C27H18Br2 (C2): calculated and measured properties

Volume
- calculated, r²SCAN+rVV10: 11.38 Å³/atom
- lab: 11.90 Å³/atom (153 K, diffraction)